Calculated properties

Crystal, Space group, Case, Theory, Calculated band gap [eV], expt.
cubic lithium hexafluoroantimonate, Fm-3m, -, PBEsol, 4.83, -
rhombohedral TiMoS3Se, R3m, -, r²SCAN+D3(BJ), 0.00, -
orthorhombic silver thiophosphate, Pmn2_1, shear strain of +4.5% between the [001] and [010] directions, HSE06, 2.29, "unstrained Ag3PS4 (Pmn21): band gap 2.43 eV (powder, diffuse reflectance)"
monoclinic Li2PbSnS2Se2, P2, (001) in-plane biaxial strain of -0.75%, r2SCAN, 2.13, -